[DFT-LDA] Cs₂PdF₆ [Fm-3m, #225]: theoretical minimum direct band gap = 2.385 eV
[revPBE] TiPtSi [F-43m, #216], -2.4% biaxial strain in the (001) plane, other dimensions held: theoretical minimum direct band gap = 1.682 eV
[WC] Li₂BiNbO₆ [Fm-3m, #225], on the lattice of Li2TaNbO6: theoretical minimum direct band gap = 1.458 eV
[HSE06@PBE] PbSiC₂ [P6₃mc, #186]: theoretical minimum direct band gap = 1.501 eV
[DFT (PBE)] ZrSi₂N₄ [Pm, #6], -2.4% uniaxial strain along [010]: theoretical minimum direct band gap = 2.032 eV
[DFT-LDA] ScBiO₃ [P6₃/mmc, #194]: theoretical minimum direct band gap = 1.810 eV
[GW (G0W0@PBE)] YScTa₂O₈ [P2, #3], +1% biaxial strain in the (001) plane: theoretical minimum direct band gap = 5.961 eV
[RPBE] K₂MgSnF₆ [C2/m, #12]: theoretical minimum direct band gap = 3.130 eV
[HSE06@PBE] Sn₂BiSb₃Te₈ [Cm, #8] (remark: doubtful: the step to a band edge, which was taken from another method's bands, may not hold here): theoretical minimum direct band gap = 0.295 eV
[AM05] tetragonal WO₃ [P4/ncc, #130]: theoretical minimum direct band gap = 0.730 eV; vs experimental value: WO3 (P21/c): smallest direct gap 3.5 eV (direct optical gap, photoelectrochemical)
[vdW-DF2] trigonal Te [P3₂21, #154], -0.75% biaxial strain in the (0001) plane (remark: doubtful: it relaxed to a cell whose proportions differ from the given one's by over 8%): theoretical minimum direct band gap = 0.266 eV; vs experimental value: unstrained Te (P3121): band gap 0.34 eV (bulk)
[HSE06@PBE] InF₃ [Pm-3m, #221], -1% biaxial strain in the (110) plane: theoretical minimum direct band gap = 6.472 eV; vs experimental value: unstrained InF3 (R-3c): band gap 8.2 eV
[GFN1-xTB (tight binding)] ordered Ge₀.₁₂₅Si₀.₈₇₅ [C2/m, #12]: theoretical minimum direct band gap = 0.510 eV
[DFT (PBEsol)] K₂SiBrI₅ [I4mm, #107] (remark: doubtful: the gap is so narrow that the bands may be crossed or inverted): theoretical minimum direct band gap = 0.037 eV
[DFT-LDA] GaAlO₃ [Cm, #8]: theoretical minimum direct band gap = 2.881 eV; vs experimental value: GaAlO3 (alloy, R-3c): band gap 6.45 eV (film, XPS energy-loss onset)
[HSEsol] Y3Sc2InN6 [P2/m], -0.75% uniaxial strain along [100]: theoretical minimum direct band gap = 1.460 eV